Simulation summary

According to GGA-PBEsol, Ta2O5 (ditantalum pentoxide) (space group C2/m) (-0.75% biaxial strain in the (010) plane) has a mh* (harmonic average over directions) of 1.249 m_e, an E_strained − E_unstrained of 1.062 meV/atom and a ⟨σ∥⟩ (tension positive) of -1.076 GPa.
At the GGA-PBEsol level, PdPt2Al (space group P4/mmm) shows a ΔHf of -0.69 eV/atom.
According to SOGGA11, Ti8Rh (space group I4/mmm) (at 12 GPa) has an average volume per atom of 15.8 A^3/atom.
According to HSE06+D3, SnSSe (space group Pm) has a D_calc of 5.067 g/cm^3, an average distance from each atom to its closest neighbor of 2.607 Å, an a of 6.455 Å, a b-axis length of 3.733 Å, a lattice parameter c of 12.50 Å and a lattice angle β of the conventional cell of 90.36 deg.
According to HSE06+D3, C4H5N3O2 (space group P1) (+1% uniaxial strain along [010]) has an average volume per atom of 9.6 A^3/atom. As measured, unstrained C4H5N3O2 (P1) has a volume of 9.69 Å³/atom (105 K, diffraction).
According to PET-OMat-S (machine-learned potential), HfCoIn5 (space group P4/mmm) has a ΔHf of -0.04 eV/atom.
At the PET-OMat-S (machine-learned potential) level, CsMnBr3 (space group P63/mmc) (remark: not the ground state) shows an average volume per atom of 35.0 A^3/atom. In the lab, CsMnBr3 (P63/mmc) shows a volume of 32.76 Å³/atom (diffraction).
At the r²SCAN level, Ba3Zn2Pb2Ge2 (space group Cm) (on the lattice of Ba3Zn2Sn2Pb2) shows a density of states within about 0.2 eV of the Fermi energy of 0.176 states/eV per atom.